Computed values

| compound | space group | case | functional | result | experiment |
|---|---|---|---|---|---|
| B2 MgAg | Pm-3m | - | r2SCAN meta-GGA | atomic volume 18.0 A^3/atom | volume 16.85 Å³/atom (diffraction) |
| Sc3RuIn3Ge2 | P-62m | 99Ru Mössbauer spectrum | r2SCAN meta-GGA | isomer shift at Ru nuclei with respect to a metallic Ru absorber -0.42 mm/s; e²qQ for Ru 0.32 mm/s; EFG tensor eigenvalue Vzz for Ru 4.11 ×10²¹ V/m²; quadrupole asymmetry parameter for ruthenium 0.00 | - |